First-principles data

GGA-PBEsol predicts that HfZrGe2O8 in Amm2 has a calculated E_g (direct) of 1.091 eV.
GGA-PBE predicts that zinc-blende Si0.5Ge0.5 has a calculated E_g (direct) of 1.438 eV.
r²SCAN predicts that Zn3Se2Te in P-3m1, trigonal (lattice fixed to that of Sn3Se2Te) has a mean nearest-neighbour (NN) spacing of 3.011 Å and a mean distance d_avg of the 6 nearest atoms from the Zn site of 3.072 Å.
GGA-PBEsol gives LiCuPbN2 in P-4m2, tetragonal (8 GPa) a cell volume per atom of 12 A^3/atom.
MS2 gives AuGe2 in Fm-3m, cubic a DOS near E_F (about ±0.2 eV) of 0.500 states/eV per atom and an average electron speed at the Fermi level of 8.811 10⁵ m/s.
rigid-ion Morse (force field) gives CaCoSi2O6 pyroxene (uniaxial strain ε = +1% along [010]) an energy relative to the unstrained structure of 0.447 meV atom⁻¹ and a σ (uniaxial, tension positive) of 1.263 GPa.
r²SCAN gives MnFeGe2 in P21 a magnetic moment per atom of 1.1 Bohr magnetons per atom.
GGA-PBEsol predicts that cubic tricesium hexafluoroaluminate (under uniaxial strain of +2% in the [111] direction, other dimensions fixed) has an energy relative to the unstrained structure of 0.892 meV atom⁻¹ and a σ (uniaxial, tension positive) of 0.660 GPa.
WC gives YCrGe3 in P6_3/mmc, hexagonal a magnetic moment per atom of 0.3 Bohr magnetons per atom.
PET-OMAD-S (machine-learned potential) predicts that Si2GeO6 in C222, orthorhombic (-1% equibiaxial strain in (001)) has an energy relative to the unstrained structure of 1.005 meV atom⁻¹ and an average in-plane stress (tensile positive) of -1.085 GPa.
GGA-PBEsol gives VCo2NiSi2 in P2_1/m, monoclinic a shortest Co nearest-neighbour distance of 2.207 Å and a first-shell Co bond distance (max.) of 2.753 Å.
GGA-PBEsol gives BaCoSO in Cmcm, orthorhombic (AFM, alternating (001) planes) a crystal density of 5.582 g/cm3 and a mean nearest-neighbour (NN) spacing of 2.219 Å.
PBEsol+D3(BJ) predicts that Sn in Cmmm (remark: doubtful: it relaxed to a cell whose proportions differ from the given one's by over 8%) has a cell volume per atom of 27 A^3/atom. In experiments on Sn (I41/amd), the volume is 27.06 Å³/atom (298 K, diffraction).
GGA-PBEsol gives Ti3V3C4Si2 in P3m1, trigonal a ΔE_f of -0.8 eV atom⁻¹.
GGA-PBEsol predicts that HfZr3Ti2N6 in Amm2 (-3% biaxial strain in the (001) plane) (remark: doubtful) has a DOS near E_F (about ±0.4 eV) of 0.337 states/eV per atom.
revPBE gives ordered W0.5Mo0.5N in P-3m1, trigonal (uniaxial strain ε = +1% along [0001]) a DOS near E_F (about ±0.2 eV) of 0.460 states/eV per atom and an average electron speed at the Fermi level of 7.160 10⁵ m/s.